DFT results

We ran DFT-PBEsol on TiPtSi<sub>2</sub> (No. 47) (ε = -3.6% along [010], all other strain components zero) and found that its calculated band gap is 0.00 eV.

We ran DFT-PBEsol on Ge<sub>7</sub>C (No. 146) and found that its calculated band gap is 0.00 eV.

When Al4SbAs3 (P-43m) (+0.75% biaxial strain in the (001) plane) is calculated with HSE06@PBE, the calculated band gap is 1.28 eV.

When Ti<sub>2</sub>I<sub>3</sub>Br<sub>3</sub> (No. 6) is calculated with PBE+D3(BJ), the calculated band gap is 0.00 eV.

We ran PW91 on Al<sub>2</sub>W<sub>3</sub> (No. 12) and found that its calculated band gap is 0.00 eV.

When Mn<sub>6</sub>ZnAlC<sub>2</sub> (No. 123) is calculated with WC, the calculated band gap is 0.00 eV.

When ZnO (under biaxial strain of -0.75% in the (0001) plane) is calculated with HSE06@PBE, the calculated band gap is 2.45 eV. In experiments on unstrained ZnO (P63mc), the band gap is 3.2 eV (300 K).

When TiTa<sub>5</sub>Ir<sub>6</sub> (No. 10) (P = 12 GPa) is calculated with DFT-PBE, the calculated band gap is 0.00 eV.

When a 2D form of Ga<sub>6</sub>TeS<sub>2</sub>Se<sub>3</sub> is calculated with GLLB-SC, the calculated band gap is 3.17 eV.

We ran hybrid DFT (HSE06) on K<sub>2</sub>As<sub>2</sub>SnS<sub>6</sub> (No. 147) (cell parameters taken from Tl<sub>2</sub>As<sub>2</sub>SnS<sub>6</sub>) and found that its calculated band gap is 1.77 eV. Experiment gives unstrained K2As2SnS6 (P-3) a band gap of 1.89 eV (powder, diffuse reflectance).

When TiO<sub>2</sub>-II (No. 60) is calculated with GW (G₀W₀@PBE), the calculated band gap is 4.07 eV. In experiments on TiO2 (Pbcn), the optical gap is 3.18 eV (nanostructure, roughly, taken as an indirect gap, at an unstated temperature, by EELS and diffuse reflectance, on a nanocrystalline powder).

When Ta<sub>4</sub>N<sub>5</sub> (No. 87) is calculated with DFT (LDA), the calculated band gap is 0.00 eV.

We ran rev-vdW-DF2 on Ti<sub>2</sub>TaWRu<sub>4</sub> (No. 123) and found that its calculated band gap is 0.00 eV.

We ran vdW-DF-C09 on InB<sub>7</sub>P<sub>8</sub> (No. 44) and found that its calculated band gap is 0.00 eV.

We ran DFT (r2SCAN) on rock-salt CsF (under biaxial strain of +4.5% in the (001) plane) and found that its calculated band gap is 5.75 eV. As measured, unstrained CsF (rocksalt, Fm-3m) has a band gap of 9.9 eV.

We ran DFT-PBE on zinc-blende GaP (F-43m) (+1.6% biaxial strain in the (001) plane) and found that its calculated band gap is 1.33 eV. Measurements on unstrained GaP (F-43m) find a band gap of 2.24 eV (300 K).

We ran PW91 on Al<sub>4</sub>P<sub>3</sub>As (No. 8) (cell parameters taken from Ga<sub>4</sub>P<sub>3</sub>As) and found that its calculated band gap is 1.51 eV.

When K<sub>2</sub>TaNbO<sub>6</sub> (No. 25) is calculated with DFT (r2SCAN), the calculated band gap is 2.39 eV. In the lab, KTa0.5Nb0.5O3 (alloy) shows a band gap of 3.6 eV.

We ran GW (G₀W₀@PBE) on LuNbO4 (P-4m2) (remark: doubtful: the step to a band edge, which was taken from another method's bands, may not hold here) and found that its calculated band gap is 1.19 eV.

We ran hybrid DFT (HSE06) on HfTiO<sub>4</sub> (No. 119) (P = 10 GPa) and found that its calculated band gap is 3.80 eV. As measured, HfTiO4 (orthorhombic, Pbcn) has an optical gap of 3.42 eV (film, as deposited, indirect allowed transition, XPS Hf:Ti 0.48:0.52, optical absorption).

When Fe<sub>7</sub>Ru (No. 187) (P = 8 GPa) is calculated with optB88-vdW (remark: doubtful), the calculated band gap is 0.00 eV.

We ran rev-vdW-DF2 on CuIn<sub>4</sub>GaS<sub>8</sub> (No. 216) (under biaxial strain of -1% in the (111) plane) and found that its calculated band gap is 0.00 eV.

When TaSi<sub>2</sub> (No. 180) (cell parameters taken from TaGe<sub>2</sub>) is calculated with LDA (VWN), the calculated band gap is 0.00 eV. Measurements on unstrained TaSi2 (P6222) find a band gap of 0 eV (a metal, no gap).

When Al<sub>2</sub>Se<sub>3</sub> (No. 9) is calculated with PBE0@PBE, the calculated band gap is 3.56 eV. Measurements on Al2Se3 (Cc) find a band gap of 3.1 eV.

When Mn<sub>3</sub>AuZn<sub>2</sub> (No. 65) is calculated with DFT (r2SCAN), the calculated band gap is 0.00 eV.

We ran DFT-PBE on SrCaCo<sub>2</sub>O<sub>4</sub> (No. 139) (+1.5% (110) biaxial strain, out-of-plane dimension fixed) and found that its calculated band gap is 0.00 eV.

We ran PW91 on BaB<sub>2</sub>SnO<sub>6</sub> (No. 148) (cell parameters taken from SrB<sub>2</sub>SnO<sub>6</sub>) and found that its calculated band gap is 4.14 eV.

When paraelectric LiNbO<sub>3</sub> is calculated with DFT (LDA), the calculated band gap is 2.63 eV. In the lab, LiNbO3 (R3c) shows a band gap of 4.0 eV (approximate value).

We ran HSEsol on CuAu-type CuInSe<sub>2</sub> (P = 2 GPa) and found that its calculated band gap is 0.67 eV. Experimentally, CuInSe2 (chalcopyrite, I-42d) at ambient pressure has a band gap of 1.04 eV (300 K).

We ran DFT-PBEsol on CuAl3 (R-3m) (+1% biaxial strain in the (11-20) plane) and found that its calculated band gap is 0.00 eV.

When TiTaNbRu9 (P4mm) is calculated with DFT (r2SCAN), the calculated band gap is 0.00 eV.

When Pb<sub>3</sub>SnTi<sub>2</sub>O<sub>9</sub> (No. 65) is calculated with LAK, the calculated band gap is 2.88 eV.